At the GGA-PBEsol level, SbTeI (C2/m) shows a formation energy of -0.21 eV per atom. Experimentally, it has a formation enthalpy of -55.9 kJ/mol (at 298 K, by electromotive force measurements).
According to rev-vdW-DF2, bowieite (rhodium sesquisulfide) has a formation energy of -0.57 eV per atom. When it is measured, the formation enthalpy is -262.47 kJ/mol (298 K).
According to revTPSS, CuSO4·5H2O (P-1, #2) has a formation energy of -0.91 eV per atom. In experiments on it, the formation enthalpy is -2279.7 kJ/mol for CuSO4(H2O)5 (chalcanthite, 298 K).
At the PBE0 level, filled skutterudite LaRu4P12 shows a formation energy of -0.88 eV per atom.